{"compound": "Ta3N5", "space_group": "Cmcm", "system": "-1.5% uniaxial strain along [001]", "method": "PBEsol", "mean atomic volume [A^3/atom]": 12.6, "experimental value": "unstrained Ta3N5 (Cmcm): volume = 12.82 Å³/atom (diffraction)"}
{"compound": "Ca2C3", "space_group": "Pnnm, orthorhombic", "method": "r2SCAN", "mean atomic volume [A^3/atom]": 17.1}
{"compound": "Ir3Ce", "space_group": "R-3m, rhombohedral", "system": "uniaxial strain ∥ [11-20]: +1.6%", "method": "BEEF-vdW", "mean atomic volume [A^3/atom]": 18.4, "experimental value": "unstrained Ir3Ce (R-3m): volume = 17.65 Å³/atom (diffraction)"}
{"compound": "BaCaRuInO6", "space_group": "F-43m", "method": "r2SCAN", "remark": "not the ground state", "mean atomic volume [A^3/atom]": 13.3}